Simulation summary

Within r2SCAN, chalcopyrite CuBS₂ ((100) biaxial strain, ε = -0.8%) is found to have a volume of 13.9 Å³ per atom. CaLaZn (I4mm) ([100] axis strained uniaxially by +0.8%) was studied in vdW-DF-C09, where its volume equals 28.6 Å³ per atom. TaNbCo₃Cu (R3m) was studied in LDA, where its volume equals 12.1 Å³ per atom. Ba2BiTaO6 (C2/m) was studied in PET-MAD-S 1.6 (machine-learned potential), where its volume equals 15.7 Å³ per atom. Within PBEsol, disodium acetylide (P-6m2) is found to have a volume of 12.7 Å³ per atom. In experiments on NaC (I41/acd), the volume is 18.01 Å³/atom (diffraction). Within r2SCAN, Fe₃Pd₂Ni (Imma) ((001) biaxial strain, ε = -0.8%) is found to have a volume of 12.8 Å³ per atom. Within PET-OMat-S (machine-learned potential), Ti8NiCd3 (P4/mmm) is found to have a volume of 17.6 Å³ per atom. SrAg₃ (R-3m) was studied in HSE06, where its volume equals 25.9 Å³ per atom. Within r2SCAN+D3(BJ), carbon dioxide (R-3m) (under 0.5 GPa) is found to have a volume of 13.1 Å³ per atom. In the lab, CO2 (Pa-3) at ambient pressure shows a volume of 14.82 Å³/atom (150 K, diffraction). ZrNbCAs (P6₃mc) was studied in PET-MAD-S 1.6 (machine-learned potential), where its volume equals 15.3 Å³ per atom. TcPt₃O₆ (Cmmm) ((010) biaxial strain, ε = +1.5%) was studied in PBEsol, where its volume equals 11.3 Å³ per atom. KOsBr₆ (R-3m) (under 1 GPa) was studied in PET-OMat-S (machine-learned potential), where its volume equals 34.4 Å³ per atom. AgGaSeTe (R3m) was studied in rVV10, where its volume equals 27.9 Å³ per atom. Within MACE-MPA-0 (machine-learned potential), CoPd₂NiSi₄ (Pm) ((001) biaxial strain, ε = -2%) is found to have a volume of 13.0 Å³ per atom. Within MACE-MPA-0 (machine-learned potential), LaZnGa₂ (Cmcm) is found to have a volume of 21.0 Å³ per atom. ordered Ba₀.₅Sr₀.₅NiZnGe₂ (C222) (under 12 GPa) was studied in PBEsol, where its volume equals 16.8 Å³ per atom. Mo₂V₂C₃ (R3m) was studied in r2SCAN, where its volume equals 10.5 Å³ per atom. CrB-type scandium monosilicide was studied in r2SCAN, where its volume equals 18.1 Å³ per atom. Within PET-OMat-S (machine-learned potential), AuSnAs (C2) is found to have a volume of 26.3 Å³ per atom. ordered Hf₀.₈Ti₀.₂SSe (P3m1) ((0001) biaxial strain, ε = -1%) was studied in PET-MAD-S 1.6+D3(BJ) (machine-learned potential), where its volume equals 22.8 Å³ per atom. Within r2SCAN+D3(BJ), C₃H₅NS₂ (P-1) (under 1.5 GPa) is found to have a volume of 10.0 Å³ per atom. Experiment gives C3H5NS2 (P-1) at ambient pressure a volume of 11.34 Å³/atom (120 K, diffraction). CuRuSi2 (P4/mmm) was studied in PET-OMat-S (machine-learned potential), where its volume equals 13.0 Å³ per atom. Within PET-OMat-S (machine-learned potential), Ta₄Pt₅ (I4/mmm) is found to have a volume of 16.5 Å³ per atom. Fe₂CoCuB₄ (Imm2) ([100] axis strained uniaxially by -1.6%) was studied in PBEsol, where its volume equals 7.8 Å³ per atom. Sr₂Zn₃Ga₄Si (P-4m2) ((001) biaxial strain, ε = -1.6%) was studied in r2SCAN, where its volume equals 19.7 Å³ per atom. Within PET-OMat-S (machine-learned potential), K2NiF4-type dicalcium germanate ((001) biaxial strain, ε = -1.5%) is found to have a volume of 11.9 Å³ per atom. Experimentally, unstrained Ca2GeO4 (Pnma) has a volume of 14.46 Å³/atom (295 K, diffraction). CdIrNiGa (F-43m) was studied in r2SCAN, where its volume equals 14.5 Å³ per atom. Hg2Cd3S3Se2 (Imm2) was studied in PBEsol, where its volume equals 26.4 Å³ per atom. Within r2SCAN, Ba₂YZrO₆ (C2/m) ((010) biaxial strain, ε = +1.5%) is found to have a volume of 16.2 Å³ per atom. Cr₂W₅ (C2/m) was studied in PBEsol, where its volume equals 14.5 Å³ per atom. Within r2SCAN, ordered Ba₀.₅Sr₀.₅Si₂ (P2/m) is found to have a volume of 24.6 Å³ per atom. ordered LaScHf₀.₅Zr₀.₅Pt₂ (C222) was studied in PBEsol, where its volume equals 22.4 Å³ per atom.